First-principles data

We ran SG4 on a (110)-oriented surface of Ca5Pd4Ag in No. 123 (thickness t = 9.9 Å) and found that its N(E) within ~0.2 eV of EF is 0.372 states/eV per atom.

When Ir substituting for Ta in B-Ta2O5 in C2/c (25% Ir) is calculated with HSE, the computed largest Eg near the Fermi energy is 1.446 eV, the computed highest occupied to lowest unoccupied eigenvalue gap is 1.122 eV, the total spin magnetic moment of the cell is 2 μ_B and the largest on-site spin moment is 0.952 μ_B. In experiments on undoped Ta2O5 (orthorhombic), the band gap is 4.1 eV.

When a (101)-oriented surface of CuSn4 in No. 125 (thickness t = 8.6 Å) is calculated with HSE (remark: doubtful), the N(E) within ~0.2 eV of EF is 0.308 states/eV per atom.

We ran PET-MAD-S 1.6 (machine-learned potential) on Mg4Au2Sn in No. 166 and found that its wavenumber of the lowest-lying optical phonon at the Brillouin zone centre (negative if imaginary) is 51.65 cm-1.

We ran HSE on Fe2Ni5 in No. 15 and found that its total magnetic moment per atom is 1.47 Bohr magnetons per atom.

When YPd6Ga4 in No. 187 is calculated with GGA-PBEsol, the N(E) within ~0.4 eV of EF is 0.405 states/eV per atom.

When Mg2ZnSi in No. 38 is calculated with GGA-PBEsol, the K0 is 59 GPa.

We ran r²SCAN on Rb3RhCl2F4 in No. 12 and found that its formation energy from the elements is -2.29 eV/atom.

We ran r²SCAN on the neutral Pt vacancy (V_Pt) (site 2 of 5) in Y3TaPt12 in No. 123 (calculated in a cell of 32 atoms) and found that its N(E) within ~0.4 eV of EF is 0.460 states/eV per atom.

When Cs2In2As2O in No. 12 is calculated with HSE12 (remark: doubtful), the harmonic average of the effective mass of holes over crystal directions is 0.725 m_0.

We ran GGA-PBEsol on a neutral Hf-on-Nb antisite in HfNb2B4 in Immm (35-atom cell, from the pure elements) and found that its energy of formation is -0.03 eV.

We ran HSE on Zr substituting for Sn in chalcopyrite CdSnAs2 in I-42d (1 in 8) and found that its computed largest Eg near the Fermi energy is 0.676 eV and its computed highest occupied to lowest unoccupied eigenvalue gap is 0.676 eV. In the lab, undoped CdSnAs2 (I-42d) shows a band gap of 0.26 eV.

We ran MACE-MPA-0 (machine-learned potential) on Ca3Bi3As2PSeS2 in No. 1 and found that its formation energy from the elements is -0.86 eV/atom.

We ran r²SCAN on K2LaO6At in No. 225 and found that its cell length a is 8.669 angstrom.

When Pb2CdSnTe4 in No. 160 is calculated with MACE-MPA-0 (machine-learned potential), the formation energy from the elements is -0.37 eV/atom.

We ran HSE on MgVSiO5 in No. 9 and found that its computed highest occupied to lowest unoccupied eigenvalue gap is 2.950 eV and its largest on-site spin moment is 0.809 μ_B.